Calculated properties

Task: estimate the DFT (PBEsol) result for GeSb2SeTe3 [R3m] (uniaxially strained by -2.4% along [0001]).
Answer: ⟨ε⊥⟩ 0.791 %

Q: What does PET-OMat-S (machine-learned potential) give for rock-salt ZrN [Fm-3m] (uniaxially strained by +1% along [111]) (remark: without LO-TO splitting)?
A: The ω_max(Γ) is 460 1/cm.

Q: What does HSE06@PBE give for ordered Sn0.5Ge0.5N [Ima2] (ε_biax = +1% in the (001) plane)?
A: The calculated bandgap energy is 1.17 eV.

Task: estimate the rigid-ion Morse (force field) result for the strontium zirconium tin oxide Sr2ZrSnO6 [I4/m] (uniaxially strained by +1.6% along [001]).
Answer: cell volume per atom 13.9 Å3/atom

Q: What does vdW-DF give for AgCuAl2 [Cm] (+0.8% uniaxial strain along [001])?
A: The electronic DOS in a window of about ±0.2 eV centered on the Fermi energy is 0.336 states/eV per atom and the mean magnitude of the group velocity on the Fermi surface is 10.25 10⁵ m/s.

Task: estimate the HSE06@PBE result for Cd4SSe2Te [Pm] (-0.75% uniaxial strain along [010]).
Answer: calculated direct band gap 0.919 eV

Task: estimate the PET-OMAD-S (machine-learned potential) result for intermetallic HfZrGa [Ima2].
Answer: softest optical mode frequency at q = 0 (negative if unstable) 78.80 1/cm

Task: estimate the HSE06@PBE result for InSbSe2Te [R3m].
Answer: calculated bandgap energy 0.49 eV

Task: estimate the DFT (PBE) result for the hafnium oxide HfO2 [Pa-3].
Answer: cell volume per atom 11.7 Å3/atom
In the lab, HfO2 (P21/c) shows a volume of 11.53 Å³/atom (diffraction).

Task: estimate the DFT (LDA) result for litharge-type SnO (ε_biax = +1% in the (001) plane) (remark: without LO-TO splitting).
Answer: ω_max(Γ) 455 1/cm

Q: What does DFT (r2SCAN) give for Sr3Si2P4 [C2/c]?
A: The me* is 0.41 m0.

Q: What does DFT (PBEsol) give for ordered K1.5Li0.5O [Pn-3m]?
A: The cell volume per atom is 19.0 Å3/atom.

Q: What does DFT (PBEsol) give for a two-dimensional structure of SnGePCl?
A: The a-axis length is 3.879 Å, the b is 4.720 Å, the avg. NN distance rNN is 2.495 Å, the thickness between the outermost atoms is 8.286 Å, the shortest center-to-vertex distance in the Ge coordination polyhedron is 2.433 Å and the longest Ge–neighbour distance in the first coordination sphere is 2.543 Å.

Task: estimate the DFT (PBEsol) result for the scandium yttrium nitride ScYN2 [C2/m].
Answer: formation energy per atom -1.92 eV per atom

Task: estimate the DFT (PBEsol) result for the scandium aluminum nitride Sc2AlN3 [P-3m1] (ordered P-3m1 structure with 33% unlike-atom pairs).
Answer: calculated bandgap energy 0.29 eV

Q: What does hybrid DFT (HSE06) give for BP [P-6m2]?
A: The calculated direct band gap is 1.246 eV.
In experiments on BP (F-43m), the smallest direct gap is 4.25 eV (film, photo- and electroreflectance).

Task: estimate the HSE06@PBE result for PbS [Cmcm].
Answer: calculated bandgap energy 1.55 eV
Experiment gives PbS (Fm-3m) a band gap of 0.41 eV (direct).

Task: estimate the DFT (PBE) result for the cesium lithium chromium oxide CsLiCrO4 [F-43m] (ε_biax = +3% in the (111) plane).
Answer: a-axis length 8.341 Å, ρ 2.933 g/cm^3, avg. NN distance rNN 1.944 Å, shortest center-to-vertex distance in the O coordination polyhedron 1.647 Å, longest O–neighbour distance in the first coordination sphere 1.660 Å and ε⊥ (normal to the (111) plane) -1.971 %

Task: estimate the PBEsol+U result for the manganese vanadium oxide MnVO3 [R-3].
Answer: magnetization M 0.80 Bohr magnetons per atom

Q: What does DFT (PBE) give for Hf3VO8 [Pmmm]?
A: The magnetization M is 0.08 Bohr magnetons per atom.

Task: estimate the MACE-MPA-0 (machine-learned potential) result for the scandium niobium oxide ScNbO4 [P-4m2].
Answer: cell volume per atom 10.9 Å3/atom

Task: estimate the DFT (r2SCAN) result for Ti3Hf2C2N3 [Imm2] (+2% biaxial (001) strain at constant perpendicular cell length).
Answer: electronic DOS in a window of about ±0.2 eV centered on the Fermi energy 0.337 states/eV per atom and average of the two in-plane principal stresses (tension taken as positive) 12.32 GPa

Task: estimate the DFT (PBE) result for zinc-blende GaN [F-43m].
Answer: cell volume per atom 12.2 Å3/atom
When GaN (P63mc) is measured, the volume is 11.52 Å³/atom (diffraction).

Task: estimate the DFT (PBEsol) result for the lanthanum lutetium aluminum oxide LaLuAl2O6 [Imm2] (-1.5% biaxial (100) strain at constant perpendicular cell length).
Answer: avg. NN distance rNN 1.952 Å, shortest center-to-vertex distance in the La coordination polyhedron 2.305 Å and longest La–neighbour distance in the first coordination sphere 2.469 Å

Q: What does DFT (PBE) give for Heusler Rh2CuSn [Fm-3m] (+3.6% biaxial (001) strain at constant perpendicular cell length) (remark: without LO-TO splitting)?
A: The ω_max(Γ) is 169 1/cm.

Q: What does DFT (PBE) give for ZnHfF6 [Fm-3m] (-3.6% biaxial strain in the (110) plane)?
A: The strain energy is 18.90 meV atom⁻¹ and the average of the two in-plane principal stresses (tension taken as positive) is -5.123 GPa.

Task: estimate the MACE-MPA-0 (machine-learned potential) result for ordered Si1.5Ge1.5N4 [C2].
Answer: formation energy per atom -0.53 eV per atom

Task: estimate the MACE-MPA-0 (machine-learned potential) result for the iron vanadium oxide FeVO3 [R3c] (remark: without LO-TO splitting).
Answer: ω_max(Γ) 537 1/cm

Q: What does rVV10 give for Ge2Al2O5 [P-3m1] (remark: doubtful: the gap is so narrow that the bands may be crossed or inverted)?
A: The calculated bandgap energy is 0.12 eV.

Q: What does DFT (PBEsol) give for intermetallic AgIn4AuSn4 [C2] (ε_biax = +1.6% in the (010) plane) (remark: doubtful)?
A: The electronic DOS in a window of about ±0.2 eV centered on the Fermi energy is 0.507 states/eV per atom and the strain energy is 2.734 meV atom⁻¹.

Q: What does revPBE give for ordered AlP0.5As0.5 [Ima2]?
A: The hole effective mass (harmonic mean over directions) is 0.309 m0.

Q: What does hybrid DFT (HSE06) give for the gold aluminum chromium sulfide AuAlCr4S8 [F-43m] (NSP calculation)?
A: The calculated direct band gap is 2.038 eV.